compound	symmetry	case	theory	remark	volume [Å³ per atom]	lab value
CoCu4Al2	R-3m	-	EAM (force field)	doubtful: it relaxed to a cell whose proportions differ from the given one's by over 8%	13	-
orthorhombic La5P4Sb	Immm, no. 71	-	DFT-r2SCAN	-	29	-
Cu3Ge	Pm-3m	-	DFT-r2SCAN	-	12	-
orthorhombic Sc2IrAgAl4	Amm2, no. 38	-0.5% biaxial strain in the (010) plane	DFT-PBEsol	-	17	-
triclinic C4H8N2O2Te	P-1, no. 2	-	r2SCAN+D4	-	10	-
hexagonal Mg3Y3PtAuAl	P-6, no. 174	-	DFT-r2SCAN	-	23	-
tetragonal FeNi3	I4/mmm, no. 139	-	DFT (LDA)	not the ground state; doubtful	10	FeNi3 (Pm-3m): volume 11.14 Å³/atom (diffraction)
Cu3Au-type PtCu3	-	-2% biaxial strain in the (110) plane	DFT-PBEsol	-	12	-
tetragonal AgGa6Sn	P4/mmm, no. 123	-	GAM	-	19	-
tetragonal Ti3Mo5	P4/mmm, no. 123	+1.2% biaxial strain in the (110) plane	r2SCAN+SOC	-	16	-
ZrFePd2	I4/mmm	-	DFT-HSE06	-	16	-
cubic strontium hexaboride	Pm-3m, no. 221	-	r2SCAN+D3(BJ)	-	10	-
hexagonal VZnGa	P63/mmc, no. 194	at 6 GPa	PBEsol+D3(BJ)-ATM	-	13	-
monoclinic PbHg2S3	Cc, no. 9	-	DFT-PBEsol	-	27	-
monoclinic AlTa2Nb4	C2/m, no. 12	-	PET-OMat-S (machine-learned potential)	-	18	-
orthorhombic W2MoCo3	Pmm2, no. 25	at 3 GPa	DFT-PBEsol	-	13	-
hcp copper	-	+4.5% biaxial strain in the (0001) plane	DFT-r2SCAN	-	12	unstrained Cu (Fm-3m): volume 11.79 Å³/atom (293 K, diffraction)
hexagonal Mo2Ga2C	P63/mmc, no. 194	-	DFT-r2SCAN	-	14	-
rhombohedral NiMoF6	R-3, no. 148	-1.2% uniaxial strain along [0001]	DFT-r2SCAN	-	13	-
Ge4Te3Se	Pm-3m	-	DFT-HSE06	-	26	-
monoclinic Cd3SbCl3	Pm, no. 6	-	DFT-HSE06	-	36	-
monoclinic CaY2TiP4	P2/m, no. 10	-	MACE-MPA-0 (machine-learned potential)	-	21	-
monoclinic SnGeSeTe	Pm, no. 6	-	r2SCAN+rVV10	-	28	-
C4H5N3O2	P1	at 3 GPa	rVV10	doubtful: it relaxed to a cell whose proportions differ from the given one's by over 8%	8	C4H5N3O2 (P1) at ambient pressure: volume 9.69 Å³/atom (105 K, diffraction)
rhombohedral Hg3BeTe4	R3m, no. 160	-	DFT-r2SCAN	-	32	-
rhombohedral Zn3InAlSe6	R3, no. 146	+1.5% biaxial strain in the (0001) plane	DFT-HSE06	-	26	-
monoclinic iron vanadate	C2/m, no. 12	-	SevenNet-l3i5 (machine-learned potential)	not the ground state	12	FeVO4 (Cmcm): volume 11.86 Å³/atom (diffraction)
hexagonal TaWMo2Se8	P-6m2, no. 187	-3% biaxial strain in the (0001) plane	GFN1-xTB (tight binding)	doubtful: it relaxed to a cell whose proportions differ from the given one's by over 8%	18	-
tetragonal Ti4CuAl	P4/mmm, no. 123	+0.75% biaxial strain in the (110) plane	MACE-MPA-0 (machine-learned potential)	-	16	-
beta-GaSe	P63/mmc	+1% uniaxial strain along [0001]	r2SCAN+D3(BJ)	-	25	unstrained GaSe (P63/mmc): volume 24.24 Å³/atom (diffraction)
corundum-type indium oxide	R-3c, no. 167	-	PET-MAD-S 1.6 (machine-learned potential)	-	13	volume 12.61 Å³/atom (diffraction)
rhombohedral Mg3Be4S3Te4	R3m, no. 160	-	PET-OMat-S (machine-learned potential)	-	23	-